Calculated properties

According to DFT (PBEsol), cubic double perovskite NbAlSr₂O₆ (+0.75% equibiaxial strain in (111)) has a volume of 11.8 Å³ per atom.

Measurements on Zn3As2 (Pn-3m) find a volume of 19.61 Å³/atom (diffraction). According to MACE-MPA-0 (machine-learned potential), Zn₃As₂ [P3̄m1, #164] has a volume of 19.1 Å³ per atom.

According to DFT (LDA), Mg₂SOCl₂ [C2, #5] has a volume of 17.9 Å³ per atom.

According to DFT (PBEsol), InCsAs [C2/m, #12] has a volume of 34.7 Å³ per atom.

At the hybrid DFT (HSE06) level, Ru₃Ti [Pm3̄m, #221] shows a volume of 13.8 Å³ per atom.

According to SCAN, CuLaGe [P6̄m2, #187] (-0.75% equibiaxial strain in (0001)) has a volume of 21.4 Å³ per atom.

According to PET-OMAD-S (machine-learned potential), NbPd6Cu [Amm2] (+3% biaxial strain in the (010) plane) has a volume of 15.0 Å³ per atom.

When C10H12N2 (P21/c) is measured, the volume is 9.28 Å³/atom (298 K, diffraction). According to PET-OMat-S+D3(BJ) (machine-learned potential), C₁₀H₁₂N₂ [P2₁/c, #14] (remark: doubtful: it relaxed to a cell whose proportions differ from the given one's by over 8%) has a volume of 9.2 Å³ per atom.

At the MACE-MPA-0 (machine-learned potential) level, Ga₂Ti₆Se [Fm3̄m, #225] shows a volume of 17.9 Å³ per atom.

At the DFT (PBEsol) level, AgSc₃CdMg [I4/mmm, #139] (-2% equibiaxial strain in (110)) shows a volume of 20.5 Å³ per atom.

According to PET-OMat-S (machine-learned potential), Hf3ZrIn2C2 [P-3m1] (P-3m1 order with 0% unlike pairs) has a volume of 18.0 Å³ per atom.

At the PET-OMAD-S (machine-learned potential) level, Hg₅S₃Se₂ [Cm, #8] shows a volume of 26.7 Å³ per atom.